SevenNet-l3i5+D3(BJ) (machine-learned potential) gives Mg3ZnSn2Si2O12 [P1] a V/N of 11.3 Å^3/atom.
r2SCANh predicts that MgHgS2 [Cm] (+2% biaxial strain in the (001) plane, other dimensions held) has a computed Eg^dir of 1.938 eV.
DFT (LDA) gives Ti3NbAl2N2 [P3m1] (remark: doubtful: it includes the strain energy of another functional's geometry) an E_f of -1.30 eV per atom.
hybrid DFT (HSE06) predicts that MgSc2SiO6 [P-6m2] has a computed E_gap of 3.68 eV.
DFT (r2SCAN) predicts that V5Si [Cmmm] has an E_f of -0.28 eV per atom.
BLYP gives PdNiSn4 [P4/mmm] (+2.25% uniaxial strain along [001]) a V/N of 24.3 Å^3/atom.
DFT (r2SCAN) gives Sc4In3N7 [I4/mmm] (-0.5% biaxial strain in the (001) plane) a V/N of 11.9 Å^3/atom.
DFT (r2SCAN) gives MnP-type iridium monosilicide [Pnma] (+4.5% uniaxial strain along [010]) a V/N of 14.4 Å^3/atom. When unstrained IrSi (Pnma) is measured, the volume is 13.99 Å³/atom (diffraction).